{"formula": "ε-dititanium nitride", "case": "biaxial ε∥ = -0.5%, (001) plane", "experimental value": "unstrained Ti2N (P42/mnm): density 4.913 g/cm³ (X-ray density); unstrained Ti2N (rutile, P42/mnm): a = 4.945, c = 3.034 Å", "xc": "DFT-PBE", "unit-cell parameter a [angstrom]": 4.930, "c [angstrom]": 3.042, "density [g/cm³]": 4.929, "mean nearest-neighbour distance [angstrom]": 2.069, "minimum first-shell distance around Ti [angstrom]": 2.069, "maximum first-shell bond length around titanium [angstrom]": 2.079}
{"formula": "cubic gallium mononitride", "experimental value": "highest zone-centre phonon 552 cm⁻¹", "xc": "DFT-PBEsol", "remark": "without LO-TO splitting", "maximum zone-center phonon frequency (no LO-TO splitting) [cm-1]": 534}
{"formula": "NaMn4O8", "sg": "C2/m", "xc": "PBE+U", "E_f [eV atom⁻¹]": -1.92}
{"formula": "rhombohedral Ti3Nb2N5", "sg": "R-3m, no. 166", "case": "under an applied pressure of 6 GPa", "xc": "PET-OMat-S (machine-learned potential)", "V/N [Å³ per atom]": 10.0}
{"formula": "SnSrTi2O6", "sg": "Amm2", "xc": "DFT-PBEsol", "theoretical Eg^dir [eV]": 1.880}
{"formula": "orthorhombic BaSnZr2O6", "sg": "Pmm2, no. 25", "xc": "DFT (r2SCAN)", "Voigt–Reuss–Hill shear modulus [GPa]": 64.14, "isotropic Young's modulus in the Voigt–Reuss–Hill (VRH) scheme [GPa]": 165.7, "ν (Hill average)": 0.292, "longitudinal sound velocity vl (polycrystalline) [km s⁻¹]": 6.022, "S-wave velocity of the polycrystalline material [km s⁻¹]": 3.267}
{"formula": "cubic LaAg", "sg": "Pm-3m, no. 221", "xc": "revPBE", "N(E) within ~0.2 eV of EF [states/eV per atom]": 1.086, "Fermi-surface average of vF [10⁵ m/s]": 4.425}
{"formula": "wurtzite indium mononitride", "experimental value": "bulk modulus 139 GPa (wurtzite, from measured elastic constants)", "xc": "PBE+D3(BJ)", "bulk elastic modulus [GPa]": 128}
{"formula": "monoclinic SnSSe", "sg": "C2/m, no. 12", "case": "-0.5% strain applied along the [010] axis", "xc": "PBE+D3(BJ)", "V/N [Å³ per atom]": 24.2}
{"formula": "rhombohedral InAlO3", "sg": "R3c, no. 161", "case": "+1% strain applied along the [1-100] axis", "xc": "HSE06@PBE", "theoretical Eg^dir [eV]": 4.037}
{"formula": "monoclinic Pt6STe5", "sg": "Cm, no. 8", "case": "+3.6% [100]/[010] shear strain", "xc": "DFT-PBEsol", "mean nearest-neighbour distance [angstrom]": 2.505, "minimum first-shell distance around S [angstrom]": 2.342, "maximum first-shell bond length around sulfur [angstrom]": 2.344}
{"formula": "tetragonal BaCoHfO4", "sg": "I4mm, no. 107", "xc": "PET-OMat-S (machine-learned potential)", "min. optical phonon freq. at Γ (imag. as negative) [cm-1]": -68.96}
{"formula": "B2NP", "sg": "P-6m2", "case": "at 1.5 GPa", "xc": "rev-vdW-DF2", "hole conductivity effective mass (directional harmonic mean) [mₑ]": 0.110}
{"formula": "orthorhombic WCrSi4", "sg": "Cmmm, no. 65", "case": "biaxial ε∥ = -1.6%, (001) plane", "xc": "DFT (LDA)", "remark": "doubtful", "E_strain [meV/atom]": 12.14}
{"formula": "trigonal PbSi5C5Sn", "sg": "P3m1, no. 156", "xc": "DFT-PBE", "N(E) within ~0.4 eV of EF [states/eV per atom]": 0.128}
{"formula": "rhombohedral GaAlO3", "sg": "R3, no. 146", "case": "biaxial ε∥ = +2.25%, (0001) plane", "xc": "DFT-PBE", "ε⊥ (normal to the (0001) plane) [%]": -1.050}